Computed values

compound; space group; functional; remark; V/N [Å³/atom]; lab value
CdSiP₂ chalcopyrite; -; PBE; -; 22; -
tetragonal AuCsCl₃ perovskite; -; r2SCAN+rVV10; -; 29; volume 30.49 Å³/atom (diffraction)
Pt₃Nb; P2₁/m; HSEsol; -; 15; volume 15.35 Å³/atom (diffraction)
Heusler Mn2VAl; Fm-3m; PBE; -; 12; -
SrSn2Se4; Fdd2; rev-vdW-DF2; it relaxed far from the starting structure; 30; volume 28.99 Å³/atom (293 K, diffraction)
monoclinic ZrLi₂O₃; C2/c; PET-MAD (a learned potential that was trained on r2SCAN), at its own relaxed structure and not DFT's; -; 10; -
stannite-type SnCdCu₂Se₄; -; HSE06+D3; -; 24; volume 24.26 Å³/atom (diffraction)
C11b CuHf₂; -; r2SCAN+D3; -; 18; volume 18.64 Å³/atom (diffraction)
Cs; Im-3m; r2SCANh; -; 124; volume 110.45 Å³/atom (5 K, diffraction)
scheelite-type MoPbO₄; -; LAK; -; 16; volume 14.90 Å³/atom (diffraction)
rhombohedral SbI₃; R3̄; r2SCAN-L; -; 45; volume 42.20 Å³/atom (diffraction)
CrCl2; Pnnm; PBE; -; 26; volume 23.00 Å³/atom (diffraction)
BaV6O11; P63/mmc; r2SCANh; -; 11; -
ZnYCsSe₃; Cmcm; B3LYP; -; 33; volume 29.82 Å³/atom (153 K, diffraction)
1T-HfTe₂; P3̄m1; RPBE; it relaxed far from the starting structure; 43; -
Ga₂SrS₄; Fddd; vdW-DF3-opt2; -; 23; -
Ti₅Sr₂Ba₃O₁₅; C2/m; B3LYP; -; 13; -
rock-salt YbS; Fm-3m; PBEsol; -; 20; volume 22.87 Å³/atom (diffraction)
hexagonal GaPtMn; -; AM05; -; 14; volume 15.08 Å³/atom (diffraction)
orthorhombic ZrCaO₃; -; optB86b-vdW; -; 13; volume 12.87 Å³/atom (diffraction)
monoclinic Ga₂Se₃; -; vdW-DF3-opt2; -; 25; volume 24.56 Å³/atom (diffraction)
A15 GaV₃; -; BEEF-vdW; -; 14; -
Ni₅Pr; P6/mmm; revPBE; -; 15; volume 14.17 Å³/atom (diffraction)
CdEuGeSe₄; Ama2; PBE; -; 28; -